Calculated properties

Calculations on Ge2S3Se in Cm, No. 8 with r2SCAN+D3(BJ) yield a formation energy per atom of -0.39 eV/atom.
Calculations on GeBi2Te4 in R-3m with rev-vdW-DF2 yield a formation energy per atom of -0.19 eV/atom. When GeBi2Te4 (R-3m) is measured, the formation enthalpy is -114 kJ/mol.
Calculations on tantalum germanide (TaGe2) in Fddd, No. 70 with PET-OMAD-S (machine-learned potential) yield a formation energy per atom of -0.13 eV/atom.
Calculations on Ti5Ga6 intermetallic in Cmmm, No. 65 with PET-MAD-S 1.6 (machine-learned potential) yield a formation energy per atom of -0.46 eV/atom.
With SevenNet-l3i5 (machine-learned potential), we obtain for MnRh2Cd4 intermetallic in P4/mmm, No. 123 a formation energy per atom of 0.03 eV/atom.
With LDA, we obtain for In2Al5As4P3 in R3m, No. 160 (remark: doubtful: it includes the strain energy of another functional's geometry) a formation energy per atom of -0.42 eV/atom.
With PBEsol, we obtain for Ti4C3O in R-3m a formation energy per atom of -1.41 eV/atom.
Calculations on Hf4WMn5 intermetallic in P4/mmm, No. 123 with optPBE-vdW (remark: doubtful: it includes the strain energy of another functional's geometry) yield a formation energy per atom of -0.15 eV/atom.
Calculations on PtCo3Al4 intermetallic in P4/mmm, No. 123 with PET-OMat-S (machine-learned potential) yield a formation energy per atom of -0.68 eV/atom.
Calculations on AuIn4 in I41/a with MACE-MPA-0 (machine-learned potential) yield a formation energy per atom of -0.12 eV/atom.
Calculations on Gd4BiSbS4 in P4/mmm with MACE-MPA-0 (machine-learned potential) yield a formation energy per atom of -1.32 eV/atom.
Calculations on Ti3Co5 intermetallic in Cmmm, No. 65 with BEEF-vdW (remark: doubtful: it includes the strain energy of another functional's geometry) yield a formation energy per atom of -0.32 eV/atom.
Calculations on hafnium titanium oxide (HfTiO4) in P4/nmm, No. 129 with PBEsol yield a formation energy per atom of -3.24 eV/atom. Measurements on HfTiO4 (orthorhombic alpha-PbO2 type, disordered, Pbcn) find a formation enthalpy of -2034 kJ/mol, or -3.513 eV/atom (powder, 298 K, oxide-melt solution calorimetry with tabulated oxide enthalpies).
Calculations on CuZnHgBSe4 in I-4, No. 82 with PBEsol yield a formation energy per atom of -0.27 eV/atom.
Calculations on Mg3Zn3Se5Te in P3m1, No. 156 with r2SCAN yield a formation energy per atom of -1.09 eV/atom.
Calculations on ZrTaCoSi2 in I-4m2 with SevenNet-l3i5 (machine-learned potential) yield a formation energy per atom of -0.55 eV/atom.
With optB88-vdW, we obtain for barium magnesium copper arsenide (Ba3Mg2Cu2As4) in P-3m1, No. 164 a formation energy per atom of -0.93 eV/atom.
Calculations on Ti3Ga intermetallic in I4/mmm, No. 139 with r2SCAN yield a formation energy per atom of -0.35 eV/atom.
Calculations on platinum germanide (Pt5Ge) in Cmmm, No. 65 with optPBE-vdW (remark: doubtful: it includes the strain energy of another functional's geometry) yield a formation energy per atom of -0.07 eV/atom.
With PBEsol, we obtain for YCu4Ga intermetallic in Cmmm, No. 65 a formation energy per atom of -0.32 eV/atom.
Calculations on Hf2ZrSeTe5 in P3m1 with rev-vdW-DF2 yield a formation energy per atom of -0.93 eV/atom.
With HSE06, we obtain for Pt3Cu3Ga2 in Pmmm a formation energy per atom of -0.53 eV/atom.
Calculations on CaTl2Bi2 intermetallic in I4/mmm, No. 139 with r2SCAN yield a formation energy per atom of -0.28 eV/atom.
Calculations on HfTi3Sn2 in P-3m1 with SevenNet-l3i5 (machine-learned potential) yield a formation energy per atom of -0.32 eV/atom.